Calculated properties

With rVV10, we obtain for Hf2SnZrSe8 [P3m1] (remark: doubtful: the gap is so narrow that the bands may be inverted) a hole conductivity effective mass (directional harmonic mean) of 0.473 m_e.
With TASK, we obtain for SnAlAgS₄ [I4̄] (+1.6% biaxial strain in (001), no Poisson relaxation) a calculated energy band gap of 2.56 eV.
With LDA, we obtain for ZnTe [F4̄3m] (uniaxially strained by -0.8% along [111]) a strain-induced change in total energy of 0.406 meV atom⁻¹ and an axial stress under uniaxial loading (tensile positive) of -0.578 GPa.
Experiment gives Pt3Co (Pm-3m) a volume of 14.06 Å³/atom (diffraction). Calculations on Pt₃Co [I4/mmm] with r2SCAN yield an average volume per atom of 14.5 Å3/atom.
In the lab, unstrained SiO2 (amorphous, vitreous silica) shows a thermal conductivity of 1.4 W/(m K) (298 K). In the lab, unstrained SiO2 (α) shows a thermal conductivity of 6.8 W/(m K) (in the basal plane, 300 K). In the lab, unstrained SiO2 (α-quartz, P3121) shows a thermal conductivity of 8.8 W/(m K) (single crystal, along c, 350 K). Calculations on beta-cristobalite SiO₂ [I4̄2d] (uniaxially strained by +2% along [110]) with PET-MAD-S 1.6+D3(BJ) (machine-learned potential) yield a lattice thermal conductivity at room temperature, averaged over x, y and z of 11.23 W/m-K, a phonon thermal conductivity perpendicular to the c-axis at room temperature of 11.85 W/m-K, a κph ∥ c at room temperature of 10.01 W/m-K and an average lattice thermal conductivity of the isotopically pure crystal at room temperature of 11.25 W/m-K.
With HSEsol, we obtain for Ti2TaMo3 [P4mm] a near-Fermi-level density of states (DOS, window half-width ≈ 0.2 eV) of 0.833 states/eV per atom.
With rev-vdW-DF2, we obtain for ScGeSe3 [Cmc21] (+0.5% biaxial strain in the (010) plane) a near-Fermi-level density of states (DOS, window half-width ≈ 0.2 eV) of 0.277 states/eV per atom.
Calculations on GeNb₂GaSb₂ [P4̄m2] with r2SCAN yield a near-Fermi-level density of states (DOS, window half-width ≈ 0.2 eV) of 0.324 states/eV per atom.
Calculations on PtS₂Cl₆ [P1̄] (pressure: 2 GPa) with rVV10 yield a calculated Eg^dir of 1.541 eV.
With r2SCAN, we obtain for InAlMo2O8 [P-3m1] (+1% biaxial strain in the (0001) plane, other dimensions held) a ⟨dNN⟩ of 1.869 Å, a shortest center-to-vertex distance in the O coordination polyhedron of 1.720 Å and a longest O–neighbour distance in the first coordination sphere of 1.900 Å.
With r2SCAN+rVV10, we obtain for WPt2Se4Te2 [C2/m] a lowest optical-branch frequency at the BZ center (negative for an imaginary mode) of -118.3 cm^-1.
When unstrained SnO2 (rutile, P42/mnm) is measured, the highest zone-centre phonon is 779.5 cm⁻¹ (powder, 80 K, Raman spectroscopy). Calculations on tetragonal rutile SnO₂ (uniaxially strained by -1.2% along [100]) with r2SCAN (remark: without LO-TO splitting) yield a highest optical phonon frequency at Γ of 767 cm^-1.
Calculations on TiSiO4 [Cmmm] with r2SCAN yield an average volume per atom of 9.1 Å3/atom.
Calculations on ordered SnSe₀.₅Te₀.₅ [Pmm2] (at the lattice parameters of Pb₂SeTe) with r2SCAN (remark: doubtful: the gap is so narrow that the bands may be crossed or inverted) yield a calculated Eg^dir of 0.092 eV.
With PBEsol, we obtain for TaVSi [P4/nmm] (remark: doubtful: the cell is unstable against strain in DFT) an elastic constant C11 of 164.4 GPa, an elastic constant C12 of 266.9 GPa, an elastic constant C13 of 100.8 GPa, an elastic constant C33 of 392.5 GPa and an elastic constant C44 of 47.03 GPa.
Calculations on RbAuS2 [Pmmm] with MGGAC yield a me* of 0.40 m_e.